{"formula": "MnFeBr4", "case": "sheet", "xc": "PBEsol+U", "maximum spin magnetic moment on a single atom [μB]": 4.586}
{"formula": "Li4CrVO6", "sg": "C2/c", "xc": "PBE+U", "maximum spin magnetic moment on a single atom [μB]": 2.890}
{"formula": "S₂V", "sg": "Pa3̄", "xc": "revPBE", "maximum spin magnetic moment on a single atom [μB]": 1.595}
{"formula": "Hf₃S₈V", "sg": "P3̄m1", "case": "+1% biaxial strain in the (0001) plane", "xc": "LDA+U", "maximum spin magnetic moment on a single atom [μB]": 1.799}
{"formula": "O'3-NaNiO2", "sg": "C2/m", "case": "-3.6% biaxial strain in the (001) plane", "xc": "DFT (r2SCAN)", "maximum spin magnetic moment on a single atom [μB]": 0.822, "average of the two in-plane principal stresses (tension taken as positive) [GPa]": -13.05, "observed": "unstrained NaNiO2 (monoclinic Jahn-Teller distorted layered structure, C2/m): ordered moment = 1 μB (powder, for Ni, neutron diffraction)"}
{"formula": "Co12Ni8B6Sb3", "sg": "Fm-3m", "xc": "DFT (PBE)", "maximum spin magnetic moment on a single atom [μB]": 1.140}
{"formula": "SrLaMn3O7", "sg": "P21", "xc": "PBE+U", "maximum spin magnetic moment on a single atom [μB]": 3.850}
{"formula": "ilmenite-type MnNiO₃", "case": "+1.6% biaxial strain in the (0001) plane", "xc": "DFT (PBE)", "maximum spin magnetic moment on a single atom [μB]": 2.398, "observed": "unstrained MnNiO3 (R-3): ordered moment = 2.2 μB (for Mn, neutron diffraction)"}